DFT results

tetragonal In2GaAlSb4 (P-4m2) / PBEsol / V/N 31.7 A^3/atom
hexagonal BaTl2 (P6_3/mmc), +0.5% biaxial strain parallel to (0001) / MACE-MPA-0 (machine-learned potential) / V/N 35.5 A^3/atom
monoclinic SnSi3C2Ge2 (Cm), -1% uniaxial deformation along [001] / SevenNet-l3i5 (machine-learned potential) (remark: doubtful: it relaxed to a cell whose proportions differ from the given one's by over 8%) / V/N 16.9 A^3/atom
NiCu3 (P-6m2) / PBEsol / V/N 11.0 A^3/atom
Ga3PAs2 (P3m1) / PBEsol / V/N 21.8 A^3/atom
trigonal BaSr2Pb3O9 (P-3m1) / PBE / V/N 16.1 A^3/atom
tetragonal WCo3PtNi3 (P-4m2), -1% uniaxial deformation along [110] / EAM (force field) / V/N 11.8 A^3/atom
monoclinic ordered Hf0.5Zr0.5O2 (Pc) / SevenNet-0 (machine-learned potential) / V/N 11.9 A^3/atom
LaRuSi (P4/nmm), -1.5% biaxial strain in the (001) plane / SevenNet-0 (machine-learned potential) / V/N 21.3 A^3/atom; vs experiment: unstrained LaRuSi (P4/nmm): volume 20.92 Å³/atom (diffraction)
orthorhombic TbFeAg (Pnma) / PBE / V/N 19.9 A^3/atom
GaN (P-6m2) / LDA / V/N 12.7 A^3/atom; vs experiment: GaN (P63mc): volume 11.52 Å³/atom (diffraction)
orthorhombic Ti4Hf4CN7 (Amm2) / PBEsol / V/N 10.5 A^3/atom
tetragonal Fe (I4/mmm) / MEAM (force field) / V/N 11.7 A^3/atom; vs experiment: Fe (Im-3m): volume 11.78 Å³/atom (298 K, diffraction)
rhombohedral InBNSb (R3m), +1.5% uniaxial deformation along [11-20] / SevenNet-l3i5 (machine-learned potential) / V/N 18.5 A^3/atom
tetragonal PbAl2HfO6 (P4/mmm) / MACE-MPA-0 (machine-learned potential) / V/N 10.5 A^3/atom
h-BN (P6_3/mmc), -1.5% uniaxial deformation along [1-100] / rev-vdW-DF2 / V/N 8.9 A^3/atom; vs experiment: unstrained BN (P63/mmc): volume 9.04 Å³/atom (diffraction)